HSE06 hybrid DFT predicts that the (101) surface of Nb2MoGa2 [P4/mbm] (9.3 Å film) has a calculated energy gap of 0.00 eV. HSE12s gives HfNiGe [Pnma] a calculated energy gap of 0.00 eV. DFT (PBEsol) predicts that a (001)-oriented film of VFe2Pt2 (approximately 8 Å in thickness, {110}-oriented in the parent tetragonal frame, palladium in place of the outermost platinum) (remark: doubtful) has a calculated energy gap of 0.00 eV. optB88-vdW gives InGa2Te2Se [Cm] a calculated energy gap of 0.89 eV. HSE06 hybrid DFT gives a (100) slab of Ti2Pt [I4/mmm] (film 6.3 angstroms in thickness) a calculated energy gap of 0.00 eV. HISS gives a sheet of OsO2Cl2 [I4/mmm] (2 layers) a calculated energy gap of 0.00 eV. HSE06 hybrid DFT gives Fe6InGaB [P-6] a calculated energy gap of 0.00 eV. HSE06 hybrid DFT gives CuAgGe2P2S2 [Pm] (remark: doubtful) a calculated energy gap of 0.38 eV. r2SCAN meta-GGA gives the (100) surface of CsCu5Se3 [Pmma] (9.9 Å film) a calculated energy gap of 0.31 eV. When bulk CsCu5Se3 (Pmma) is measured, the band gap is 1.4 eV (optical absorption). HSEsol predicts that a (010) slab of BaScAuTe3 [P2_1/m] (film 13.0 angstroms in thickness) has a calculated energy gap of 1.64 eV. HSE06 hybrid DFT gives MgCdSe2 [Cm] a calculated energy gap of 2.45 eV. HSE06 hybrid DFT predicts that Ti4Fe5Al [P4/mmm] has a calculated energy gap of 0.00 eV. HSE06 hybrid DFT predicts that a (100) slab of bismuth orthophosphate [Cmcm] (film 10.5 angstroms in thickness) has a calculated energy gap of 4.66 eV. Experimentally, bulk BiPO4 (P21/c) has a band gap of 3.92 eV (powder, diffuse reflectance). HSE06 hybrid DFT predicts that BeCd3Te4 [I-42m] has a calculated energy gap of 2.00 eV. HSE06 hybrid DFT predicts that Ag2GeS3 [P2_1/c] has a calculated energy gap of 2.21 eV. In experiments on Ag2GeS3 (Cmc21), the optical gap is 2.04 eV (extrapolated as for an indirect gap, at an unstated temperature, by diffuse reflectance, on a polycrystalline sample). r2SCAN meta-GGA gives a (010) slab of V4Ni2P3 [Amm2] (film 15.7 angstroms in thickness) a calculated energy gap of 0.00 eV. HISS+SOC predicts that a (11-20) slab of SrBeSbH [P3m1] (film 12.6 angstroms in thickness) has a calculated energy gap of 1.79 eV. HSE06 hybrid DFT gives Mg2IrZn2 [C2/c] a calculated energy gap of 0.00 eV. HSEsol gives a (110) slab of Sc5Co4Ga [P4/mmm] (film 8.8 angstroms in thickness) a calculated energy gap of 0.00 eV. DD-r2SCANH gives BaAu2SiS2Se2 [P2_12_12] a calculated energy gap of 2.02 eV. DFT (PBEsol) gives InAlBP3 [Imm2] a calculated energy gap of 0.41 eV. HSE06 hybrid DFT gives IrCu3 [P6_3/mmc] a calculated energy gap of 0.00 eV. HSE06 hybrid DFT gives a (10-10) slab of Zr2Ge [P-62m] (film 6.4 angstroms in thickness) a calculated energy gap of 0.00 eV. HSE06 hybrid DFT predicts that Y2Sc2Ge2N [I4/mmm] has a calculated energy gap of 0.00 eV. HSE06 hybrid DFT predicts that Ge3S2I2 [C2/m] has a calculated energy gap of 1.32 eV. PBEsol0 predicts that KInSbH [R3m] has a calculated energy gap of 2.02 eV. DFT (PBEsol) predicts that LaRuSbO6 [P312] (remark: doubtful: the gap is so narrow that the bands may be crossed or inverted) has a calculated energy gap of 0.04 eV. HSEsol predicts that a (11-20) slab of In3Ga2PSb4 [R3m] (film 8.8 angstroms in thickness) has a calculated energy gap of 1.26 eV. BEEF-vdW predicts that the (110) surface of HfCu2In [Fm-3m] (6.7 Å film) has a calculated energy gap of 0.00 eV. DFT (PBEsol) predicts that a (100)-oriented film of ZrAuCu (roughly 8 Å in thickness, outermost Au sites occupied by Ag) has a calculated energy gap of 0.00 eV. HSEsol gives SrO4Cl2 [Ccce] a calculated energy gap of 4.24 eV. BLYP predicts that a (100) slab of Co2Pt [C2/m] (film 15.4 angstroms in thickness) has a calculated energy gap of 0.00 eV.